First-principles data

1. Cr7Ge [Pm-3]: r²SCAN lattice parameter a 4.523 Å, ρ 7.834 g/cm^3, mean nearest-neighbour distance 2.285 Å
2. InGa2BP4 [Amm2]: HSE06 lattice parameter a 3.772 Å, lattice parameter b 7.631 Å, cell parameter along the c axis 10.73 Å, ρ 4.184 g/cm^3, mean nearest-neighbour distance 2.197 Å
3. Ag2CdSiSe2Te2 [C2]: HSE06 lattice parameter a 13.74 Å, lattice parameter b 6.080 Å, cell parameter along the c axis 6.050 Å, ρ 5.575 g/cm^3, mean nearest-neighbour distance 2.497 Å, β angle of the conventional unit cell 115.0 deg
4. C5H9Cl4Hg2NO2 [P1]: HSE06+D3 lattice parameter a 7.307 Å, lattice parameter b 9.529 Å, cell parameter along the c axis 10.48 Å, ρ 3.433 g/cm^3, mean nearest-neighbour distance 1.421 Å [measured: a = 7.274, b = 9.447, c = 10.477 Å (single crystal, 293 K, single-crystal X-ray diffraction, on the paper's own axes)]
5. Rh4Ni3PtGe4 [P-43m], at 6 GPa: r²SCAN lattice parameter a 5.560 Å, ρ 10.37 g/cm^3, mean nearest-neighbour distance 2.393 Å, smallest first-neighbour distance of platinum 2.453 Å, longest Pt bond length in the first coordination shell 2.453 Å, volumetric strain -2.917 %
6. ordered Ge0.75Si0.25C [P-6m2], uniaxial [11-20] strain of -2%: r²SCAN+rVV10 lattice parameter a 3.184 Å, cell parameter along the c axis 13.78 Å, ρ 4.093 g/cm^3, mean nearest-neighbour distance 1.822 Å, smallest first-neighbour distance of silicon 1.820 Å, longest Si bond length in the first coordination shell 1.838 Å
7. InGa6N4As3 [R3m], -1% biaxial strain parallel to (0001): r²SCAN lattice parameter a 3.546 Å, cell parameter along the c axis 62.77 Å, ρ 5.931 g/cm^3, mean nearest-neighbour distance 2.064 Å, smallest first-neighbour distance of arsenic 2.323 Å, longest As bond length in the first coordination shell 2.624 Å
8. CrB-type YSi [Cmcm]: r²SCAN lattice parameter a 4.286 Å, lattice parameter b 10.56 Å, cell parameter along the c axis 3.837 Å, ρ 4.475 g/cm^3, mean nearest-neighbour distance 2.727 Å, smallest first-neighbour distance of yttrium 2.957 Å [measured: a = 4.26, b = 10.53, c = 3.83 Å (orthorhombic Cmcm, 300 K, powder XRD, on the paper's own axes), density 4.5 g/cm³ (Bf)]
9. CBrAs [R3m]: HSE06+D3 lattice parameter a 6.983 Å, cell parameter along the c axis 7.197 Å, ρ 2.735 g/cm^3, mean nearest-neighbour distance 1.698 Å, smallest first-neighbour distance of arsenic 1.656 Å, longest As bond length in the first coordination shell 1.656 Å
10. Ag4Au4Al [Cm]: r²SCAN lattice parameter a 12.15 Å, lattice parameter b 4.146 Å, cell parameter along the c axis 8.616 Å, ρ 13.45 g/cm^3, mean nearest-neighbour distance 2.801 Å, β angle of the conventional unit cell 134.8 deg
11. Co5Ni [Cmmm]: GGA-PBEsol lattice parameter a 3.467 Å, lattice parameter b 10.33 Å, cell parameter along the c axis 3.471 Å, ρ 9.442 g/cm^3, mean nearest-neighbour distance 2.440 Å
12. Rb2LaBiSe4 [P2/m], under an applied pressure of 1 GPa: r²SCAN lattice parameter a 7.540 Å, lattice parameter b 4.360 Å, cell parameter along the c axis 8.282 Å, ρ 5.343 g/cm^3, mean nearest-neighbour distance 3.090 Å, mean distance between the selenium site and the 3 closest atoms 2.994 Å